Compound; Symmetry; Functional; Remark; Result; measured
K3Pm2AcSe6; C2/m; HSE06; 4f levels left out; "calculated Eg (direct) 3.19 eV; bandgap calculated with spin–orbit coupling (SOC) 2.71 eV; calculated smallest same-k valence-to-conduction gap with SOC 3.13 eV"; -
Sr2CaP4; #43; r²SCAN+rVV10; -; conduction-band effective mass 0.56 m0; -
KAgCrO4; P21/m; r²SCAN shifted to the HSE06 gap; -; "direct optical absorption onset E_onset at 1 μm⁻¹ 3.32 eV; calculated offset of the absorption onset above the band gap 0.26 eV; direct optical absorption onset E_onset at 10 μm⁻¹ 3.37 eV; direct absorption coefficient at 589 nm 0.00 per μm; ideal solar cell efficiency η (thickness L = 0.5 μm, direct absorption) 2.0 %"; -
CuGe13Si17P; Pm; r2SCAN; -; Fermi-level density of states 0.088 per eV per atom; -
Au3GaSn; #12; r2SCAN; -; "Bader partial charge averaged over Au sites -0.51 e; Bader partial charge averaged over Ga sites 0.74 e; Bader partial charge averaged over Sn sites 0.78 e"; -
SrAuScSe3; #11; HSE06; -; calculated band gap 0.52 eV; -
MoO3; P63/m; HSE06; -; "calculated Eg (direct) 4.45 eV; bandgap calculated with spin–orbit coupling (SOC) 4.31 eV"; "MoO3 (orthorhombic alpha-MoO3, Pnma): smallest direct gap 3.2 eV (nanostructure, diffuse reflectance spectroscopy); MoO3 (α, orthorhombic): band gap 3.0 eV (bulk, approximate value)"
HfCo3P2; #12; r2SCAN; -; "5d-projected local density of states at the Fermi level per eV per hafnium atom 0.25; 3d-projected local density of states at the Fermi level per eV per cobalt atom 0.48; 3p-projected local density of states at the Fermi level per eV per phosphorus atom 0.11"; -
YbU4N5; #166; r2SCAN; -; ytterbium site moment 0.41 μ_B; -
V12MoSn3; Pmmm; r2SCAN; -; "3d orbital population per V atom (occupied states) 4.0; centroid of the occupied V 3d PDOS (EF = 0) -1.44 eV; 4d orbital population per Mo atom (occupied states) 5.4; centroid of the occupied Mo 4d PDOS (EF = 0) -2.28 eV; 5s orbital population per Sn atom (occupied states) 1.3; centroid of the occupied Sn 5s PDOS (EF = 0) -8.57 eV"; -
NaPbMnO4; #74; r²SCAN+U; -; "mean Bader basin volume V_Bader of Na 9.0 Å^3; mean Bader basin volume V_Bader of Pb 14.5 Å^3; mean Bader basin volume V_Bader of Mn 8.6 Å^3; mean Bader basin volume V_Bader of O 15.5 Å^3"; -
Ca2CoIrO6; #2; r²SCAN+U; -; "electron effective mass me* at 4° to [111] 1.5 m0; electron effective mass me* at 3° to [1−11] 2.4 m0; electron effective mass me* at 19° to [11−1] 3.8 m0"; -
MnSbO2(PO4); #60; r²SCAN+U; -; "3p orbital population per P atom (occupied states) 1.1; P 3p-band center vs. VBM (occupied states) -6.17 eV; 2p orbital population per O atom (occupied states) 5.1; O 2p-band center vs. VBM (occupied states) -3.61 eV"; -
C30H26N12S2; P-1; r²SCAN with spin–orbit coupling; -; r2SCAN gap with SOC 0.53 eV; -
C14 CaAl2; P63/mmc; r2SCAN; -; ΔEf -0.35 eV per atom; CaAl2 (Fd-3m): formation enthalpy -100 kJ/mol
Fe3PdPt2; #74; r2SCAN; -; "saturation magnetisation μ_0M_s 1.49 T; electron spin polarisation at εF -59 %"; -